DFT results

Within r²SCAN+rVV10, graphite (C) (space group P63/mmc) (+2.4% shear strain between [11-20] and [0001]) is found to have a mean distance to the nearest neighbour of 1.418 Å, a shortest distance from C to its first shell of neighbours of 1.418 Å and a longest distance from C to its first shell of neighbours of 1.418 Å. Within PET-MAD-S 1.6 (machine-learned potential), TaVN2 (space group Pmn2_1) (remark: without LO-TO splitting) is found to have a highest zone-center phonon of 669 cm⁻¹. 2H-SiC (uniaxially strained by -3% along [0001]) was studied in vdW-DF2, where its volume equals 10.9 Å³ per atom. In experiments on unstrained SiC (P63mc), the volume is 10.34 Å³/atom (diffraction). CaHgO2 (space group R-3m) was studied in LDA, where its formation energy equals -2.05 eV per atom. Within LDA+U, Y2VAsO8 (space group I-4m2) is found to have a volume of 12.7 Å³ per atom. Li2Ga2SeS3 (space group C2) was studied in SevenNet-0 (machine-learned potential), where its transverse speed of sound in a polycrystal equals 2.377 km/s and its elastic Debye temperature equals 284.4 K. Within GGA-PBEsol, RuCuAl2 (space group Cm) is found to have a Poisson's ratio (Hill average) of 0.341, a longitudinal speed of sound in a polycrystal of 5.855 km/s, a transverse speed of sound in a polycrystal of 2.877 km/s and an elastic Debye temperature of 408.0 K. Within rev-vdW-DF2, HfZrZnIn (space group I4/mmm) is found to have a volume of 19.9 Å³ per atom.